Task: estimate the r2SCAN result for the random-alloy phase of NbxTa1−xC (x = 0.5) (No. 225).
Answer: volume per atom 11.2 Å³ per atom

Task: estimate the r²SCAN+rVV10 result for orthorhombic CuTe.
Answer: volume per atom 22.7 Å³ per atom
As measured, it has a volume of 21.37 Å³/atom (diffraction).

Q: What does r2SCAN give for the random-alloy phase of Nb3Te0.75Ga0.25 (No. 223)?
A: The volume per atom is 18.0 Å³ per atom.

Q: What does r²SCAN+U give for the random-alloy phase of VxSn1−xO2 (x = 0.625) (No. 65) (remark: The cell didn't keep the structure that is given, since the atoms of one kind of site moved 0.21 Å together, so its values are those of a distorted form)?
A: The volume per atom is 10.7 Å³ per atom.

Task: estimate the r2SCAN result for CaLaTi2O6 (No. 31).
Answer: volume per atom 11.8 Å³ per atom

Q: What does r2SCAN give for the random-alloy phase of MgxPt1−xS (x = 0.633) (No. 225) (remark: The cell didn't keep the structure that is given, since its atoms moved up to 2.1 Å from their sites and it was strained by 6%, so its values are those of a distorted form)?
A: The volume per atom is 19.7 Å³ per atom.

Q: What does r²SCAN+rVV10 give for YO(NO3) (No. 39)?
A: The volume per atom is 12.0 Å³ per atom.

Task: estimate the r²SCAN+rVV10 result for the random-alloy phase of GexAg1−xS (x = 0.625) (No. 62).
Answer: volume per atom 18.6 Å³ per atom